Computed values

We ran DFT (LDA) on stishovite (SiO2) and found that its calculated widest gap near the Fermi level is 5.540 eV and its calculated gap between filled and empty levels is 5.540 eV. Measurements on it find an optical gap of 8.75 eV (single crystal, 290 K, optical absorption threshold).
We ran HSE06@PBE on a neutral vacancy on the tellurium sublattice (V_Te) in Mo2Se3Te in P3m1, No. 156 (cell size N_atoms = 24) and found that its calculated widest gap near the Fermi level is 0.809 eV and its calculated gap between filled and empty levels is 0.809 eV. As measured, Mo2Se3Te (alloy, P63/mmc) has an optical gap of 1.42 eV (1 layer, photoluminescence peak).
When neutral germanium on the tellurium site (Ge_Te) (site 1 of 2) in Ge7SeTe6 in R3, No. 146 (cell size N_atoms = 28) is calculated with DFT (PBEsol), the calculated widest gap near the Fermi level is 0.303 eV and the calculated gap between filled and empty levels is 0.000 eV.
When GeSiC2 in R3m, No. 160 is calculated with PBE+D3(BJ), the calculated widest gap near the Fermi level is 1.460 eV and the calculated gap between filled and empty levels is 1.460 eV.
When Na2AgBi3S6 in P-1, No. 2 is calculated with HSE06@PBE, the calculated widest gap near the Fermi level is 1.581 eV and the calculated gap between filled and empty levels is 1.581 eV.
When a neutral vacancy on the cadmium sublattice (V_Cd) in a sheet of CdBr2 (cell size N_atoms = 36) is calculated with hybrid DFT (HSE06), the calculated widest gap near the Fermi level is 4.105 eV, the calculated gap between filled and empty levels is 0.153 eV, the net spin moment of the cell is 2 μB and the largest spin moment on one atom is 0.196 μB.
When InAl2Sb3 in I-4m2, No. 119 is calculated with DFT (r2SCAN), the calculated widest gap near the Fermi level is 1.236 eV and the calculated gap between filled and empty levels is 1.236 eV.
When TiO2 in Pnma is calculated with DFT (PBE), the calculated widest gap near the Fermi level is 2.918 eV and the calculated gap between filled and empty levels is 2.918 eV. Experimentally, TiO2 (phase not stated) has a band gap of 3.03 eV (0 K).
We ran HSE06@PBE on Ga5PAs4 in Cm, No. 8 and found that its calculated widest gap near the Fermi level is 1.483 eV and its calculated gap between filled and empty levels is 1.483 eV. As measured, GaP0.2As0.8 (alloy, F-43m) has a band gap of 1.67 eV (polycrystal, 1e+17 carriers per cm³, 300 K, direct, electroreflectance).
When β-Li3Sb is calculated with PW91, the calculated widest gap near the Fermi level is 0.750 eV and the calculated gap between filled and empty levels is 0.750 eV. Experiment gives it a band gap of 1.25 eV (β).
We ran DFT (r2SCAN) on hafnium-site yttrium (Y_Hf) in HfZrO4 in P-4m2, No. 115 (doped with 25% yttrium) and found that its calculated widest gap near the Fermi level is 4.689 eV and its calculated gap between filled and empty levels is 0.000 eV.
We ran PBE+D3(BJ) on In substituting for Cd in Cd3ZnS4 in P-43m (1 in 12) and found that its calculated widest gap near the Fermi level is 1.434 eV and its calculated gap between filled and empty levels is 0.000 eV.
We ran DFT (r2SCAN) on Mg2Cd4Zn4TeS9 in R3m, No. 160 (dopants far apart) (remark: doubtful: the cells may differ in a second way, such as a distortion that only some of them made, so their differences needn't come from the stated change) and found that its calculated widest gap near the Fermi level is 1.476 eV and its calculated gap between filled and empty levels is 1.476 eV.
When a neutral vacancy on the oxygen sublattice (V_O) (site 1 of 4) in HfTiO4 in C2/m, No. 12 (cell size N_atoms = 36) is calculated with DFT (r2SCAN), the calculated widest gap near the Fermi level is 2.761 eV and the calculated gap between filled and empty levels is 0.825 eV. In experiments on HfTiO4 (orthorhombic, Pbcn), the optical gap is 3.42 eV (film, annealed, indirect allowed transition, XPS Hf:Ti 0.38:0.62, optical absorption).
We ran HSE06@PBE on a neutral vacancy on the oxygen sublattice (V_O) (site 1 of 3) in B-Ta2O5 in C2/c, No. 15 (cell size N_atoms = 28) and found that its calculated widest gap near the Fermi level is 2.695 eV and its calculated gap between filled and empty levels is 2.086 eV. In experiments on Ta2O5 (phase not stated), the band gap is 4.0 eV (n-type).
When Ge3N4 in I-43d, No. 220 is calculated with HSE06@PBE, the calculated widest gap near the Fermi level is 3.334 eV and the calculated gap between filled and empty levels is 3.334 eV.